Simulation summary

hexagonal CdTe(10-10), slab thickness = 12.1 Å by PBE0@PBE => electron affinity 3.58 eV; vs observed: CdTe (cubic, F-43m): electron affinity = 4.28 eV
HfTi4N5 (R-3m), O substituting for N (site 2 of 3), 5% O by DFT-r2SCAN => lattice constant a 3.045 Å, lattice constant c 37.14 Å, mean distance from the doped site to its 6 nearest neighbours 2.252 Å, change in volume per atom 0.120 %
ZnPdSc(100) (Cmcm), slab thickness = 4.3 Å by DFT-PBEsol => mean distance to the nearest neighbour 2.607 Å, distance between the film's outermost nuclei 2.046 Å, shortest distance between two atoms 2.598 Å
ordered Hf0.5Ti0.5Ge(010) (Amm2), slab thickness = 5.7 Å by vdW-DF2 (remark: doubtful: it includes the strain energy of another functional's geometry) => surface energy 1.13 J/m²
ZrCaS3(010) (Pnma), slab thickness = 3.7 Å by DFT (LDA) => electron affinity 4.35 eV
NiPtHf2Ge2 (P-4m2), Cu_Ni center, site fraction 1/4 by DFT-PBEsol (remark: doubtful: it includes the strain energy of another functional's geometry) => substitution energy 1.55 eV
CuPt-ordered GaP0.5As0.5(11-20) (R3m), slab thickness = 7.8 Å by DFT-PBE => computed smallest direct gap 1.683 eV; vs observed: GaP0.5As0.5 (alloy, F-43m): smallest direct gap = 2.04 eV (polycrystal, 1e+17 carriers per cm³, 300 K, electroreflectance)
Pb3CSe (P3m1), isolated sheet, 1L by DFT-PBE => density of states within about 0.2 eV of the Fermi level 0.424 states/eV per atom
GaInO3(0001) (R-3), slab thickness = 4.7 Å by HSE06@PBE => computed smallest direct gap 3.036 eV; vs observed: bulk GaInO3 (β-Ga2O3 type, C2/m): band gap = 3.3 eV (approximate)
Zr3S2Se4 (P-3m1), Se_Zr^{0} center (next to 6 Se), 36 atoms per supercell, pure elements as reference by r2SCAN+D3(BJ) => formation energy 5.70 eV
TaSi3C4 (P3m1), (11-20) surface, 4.7 Å film by DFT-PBEsol => mean distance to the nearest neighbour 1.854 Å, distance between the film's outermost nuclei 3.411 Å, shortest distance between two atoms 1.790 Å
ZnGePAs (R3m) by revPBE (remark: doubtful: it includes the strain energy of another functional's geometry) => formation energy -0.08 eV per atom
SnSe2 (I-42d), As_Se center, site fraction 1/20 by DFT (LDA) => computed gap between filled and empty levels 0.265 eV
ordered AlP0.8As0.2 (I-4m2), Ge_P center (site 1 of 2), site fraction 1/12 by DFT-PBE => computed widest gap near the Fermi level 1.220 eV, computed gap between filled and empty levels 0.000 eV
C54 TiSi2(010), slab thickness = 4.1 Å by DFT-PBEsol => mean distance to the nearest neighbour 2.458 Å, distance between the film's outermost nuclei 3.011 Å, shortest distance between two atoms 2.436 Å
RuCuAl4 (R-3m), In substituting for Al (10-fold site), 1 in 16 by DFT-PBE => density of states within about 0.4 eV of the Fermi level 0.393 states/eV per atom
KO3Br (R3m) by PET-OMat-S (machine-learned potential) => volume 18.9 Å³ per atom; vs observed: volume = 16.95 Å³/atom (diffraction)
CuAg(001) (P4/nmm), slab thickness = 21.5 Å by DFT-PBEsol => density of states within about 0.2 eV of the Fermi level 0.293 states/eV per atom
MoNbSe2Te2 (P-6m2), V_Nb^{0} center, calculated in a cell of 24 atoms by rev-vdW-DF2 => density of states within about 0.4 eV of the Fermi level 0.478 states/eV per atom
ZnSnO3 (R32), neutral Zn vacancy, 40-atom cell, from the pure elements by PET-OMat-S (machine-learned potential) => formation energy 5.46 eV
VNb3C2N2 (P3m1), Cl_C center (next to 3 Nb and 3 V), 12.5% Cl substitution by r2SCAN+rVV10 => density of states within about 0.4 eV of the Fermi level 0.398 states/eV per atom
Al4TaTi(010) (Amm2), slab thickness = 3.9 Å by DFT-r2SCAN => surface energy 1.97 J/m²
orthorhombic NiGe(010) (Pnma), slab thickness = 7.0 Å by LDA (VWN) => computed band gap 0.00 eV
ordered AlTe0.5Se0.5, isolated sheet by DFT (LDA) (remark: doubtful) => electron affinity 3.66 eV
CdHgAsI (R3m), (11-20) surface, 6.9 Å film by DFT-PBE => surface energy 0.12 J/m²
1T-TiTe2, isolated sheet, 5 monolayers by DFT (LDA) => density of states within about 0.2 eV of the Fermi level 0.506 states/eV per atom
Rb2Sn2O3 (R-3m) by DFT (LDA) => volume 21.6 Å³ per atom; vs observed: volume = 23.07 Å³/atom (diffraction)
ScZnAlO4 (R3m), (11-20) surface, 6.4 Å film by DFT (LDA) => ionization energy 6.38 eV
AgScGe(10-10) (P-62m), slab thickness = 3.9 Å by DFT-PBEsol => density of states within about 0.2 eV of the Fermi level 1.077 states/eV per atom
Cu2SO4 (Fddd) by rVV10 => computed smallest direct gap 1.248 eV
NbSSe (R3m), isolated sheet, 3 monolayers by MS2 (remark: doubtful) => work function 5.76 eV
Heusler ScCu2In (Fm-3m), (110) surface, 11.2 Å film by DFT-PBEsol => mean distance to the nearest neighbour 2.710 Å, distance between the film's outermost nuclei 9.043 Å, shortest distance between two atoms 2.684 Å